optB86b-vdW predicts that Sn3SiO8 in P2/m has a calculated energy band gap of 1.5 eV.

PBE gives monoclinic SnGeSi₄N₈ in Pm, No. 6 (biaxial ε_∥ = -1.5%, (001) plane) a V/N of 12 A^3/atom.

PBE predicts that ilmenite-type LiTaO3 in R-3 (+1.8% shear strain between [11-20] and [0001]) has a mean nearest-neighbor separation of 1.963 Å, a min. Li–1NN distance of 2.153 Å and a d_max from Li to its first coordination shell of 2.362 Å.

PET-MAD-S 1.6 (machine-learned potential) gives monoclinic Nb₃CN₂ in C2/m, No. 12 a G_Hill of 125.2 GPa, a Hill-averaged Young's modulus of 323.4 GPa, a Poisson's ratio (Voigt–Reuss–Hill average) of 0.291, a speed of sound (longitudinal, polycrystalline) of 7.279 km s⁻¹, an isotropic aggregate V_S of 3.952 km s⁻¹ and a Debye temperature Θ_D from the average sound velocity of 590.2 K.

LDA gives hexagonal Co₆WTa in P6̄m2, No. 187 a heat of formation of -0.3 eV per atom.

PBE gives a 2D slab of GaInS₃ (remark: doubtful) an EA of 6.0 eV.

PBEsol gives CuAu-I ordered GaInAs₂ (remark: without LO-TO splitting) a highest-frequency Γ mode without LO–TO splitting of 242 cm^-1.

PBEsol predicts that a 2D slab of MoWO₆ (remark: doubtful) has an EA of 7.1 eV.

PBEsol predicts that orthorhombic ZrGeSi in F222, No. 22 has a V/N of 17 A^3/atom.

RPBE+D3 predicts that InGaSb2 in P3m1 (-3.6% uniaxial strain along [11-20]) has a strain energy of 8.681 meV/atom and a σ (uniaxial, tension positive) of -2.435 GPa.

r2SCAN gives orthorhombic Sn₈AuPt in C222, No. 21 a heat of formation of -0.1 eV per atom.

r2SCAN predicts that rhombohedral GeSc₂SeTe₃ in R3m, No. 160 (remark: doubtful: it includes the strain energy of another functional's geometry) has a heat of formation of -1.1 eV per atom.

PBE gives AgCo in Pmmn (on the lattice of AgAl) a minimum optical phonon frequency ω_min at the Γ point (imaginary modes negative) of -96.78 cm^-1.

PBE+D3(BJ) predicts that CuGaO2 in P3m1 (+1% biaxial strain in the (0001) plane, other dimensions held) has a total magnetic moment per atom of 0.0 μ_B/atom.

r2SCAN predicts that trigonal Al₃Ga₃As₅Sb in P3m1, No. 156 (biaxial ε_∥ = -2%, (0001) plane) has a V/N of 23 A^3/atom.

PBEsol predicts that AlN in Fm-3m has an ε_∞ (isotropic average) of 5.154, a directionally averaged long-wavelength refractive index of 2.270 and a birefringence n_∥ − n_⊥ relative to the optic axis of 0.000. As measured, AlN (P63mc) has an electronic permittivity of 4.6. As measured, AlN (phase not stated) has a refractive index of 2.2 (single crystal, approximate, nearly constant over 400-600 nm).

PBEsol gives orthorhombic NbVO₄ in Cmmm, No. 65 (uniaxial ε_[100] = -3.6%, ε_⊥ = 0) a mean density of states in a window of roughly ±0.2 eV centred on E_F of 0.641 states/eV per atom, a DOS spin polarization near E_F of 84.48 %, a maximum atom-resolved spin moment of 1.473 μ_B, a strain energy of 25.64 meV/atom and a σ (uniaxial, tension positive) of -20.76 GPa.

PBE gives V2Fe21P6 in Fm-3m a heat of formation of -0.3 eV per atom.

PBE gives trigonal Zn₂CdMgO₄ in P3m1, No. 156 (+2% (112̄0) biaxial strain, out-of-plane dimension fixed) a calculated energy band gap of 0.6 eV.

PET-OMAD-S (machine-learned potential) predicts that 3C-gallium phosphide (biaxial ε_∥ = +2%, (110) plane) (remark: without LO-TO splitting) has a highest-frequency Γ mode without LO–TO splitting of 339 cm^-1. In experiments on unstrained GaP (zinc blende, F-43m), the highest zone-centre phonon is 367.3 cm⁻¹ (300 K, Raman scattering).

SCAN gives rhombohedral VZrSi₂ in R3̄m, No. 166 (with the lattice vectors of ZrTaSi₂) a mean density of states in a window of roughly ±0.2 eV centred on E_F of 0.712 states/eV per atom and a Fermi velocity averaged over the Fermi surface of 3.058 10⁵ m/s.

r2SCAN predicts that cubic platinum (Pt) in Fm3̄m, No. 225 has a V/N of 15 A^3/atom. As measured, it has a volume of 15.09 Å³/atom (diffraction).

LDA gives rhombohedral Ti₅C₂N₃ in R3̄m, No. 166 a V/N of 9 A^3/atom.

PBEsol gives fluorite-type CoSi2 in Fm-3m (at 6 GPa) an a-axis length of 5.258 Å, a crystallographic density D_x of 5.258 g/cm³, a mean nearest-neighbor separation of 2.277 Å, a min. Si–1NN distance of 2.277 Å, a d_max from Si to its first coordination shell of 2.277 Å and a volume change of -2.946 %. In the lab, CoSi2 (CaF2 type (C1), Fm-3m) at ambient pressure shows a = 5.367 Å (X-ray diffraction). In the lab, CoSi2 (cubic, Fm-3m) at ambient pressure shows a density of 5 g/cm³.